First-principles data

[r2SCAN] monoclinic magnesium cadmium oxide (Mg₅CdO₆) (C2/m), (10-1) surface, terminated by O over Mg₅CdO₄, from the bulk band edges: valence band maximum below the vacuum level = 4.93 eV
[HSE06] Sb2Se3 (C2/m), (201) surface, ending in Se over Se and Sb, from the bulk band edges: valence band maximum below the vacuum level = 5.39 eV; vs observed: Sb2Se3 (orthorhombic, Pbnm setting, Pnma): ionisation energy = 5.13 eV ((100) face, XPS valence band edge and secondary electron cut-off)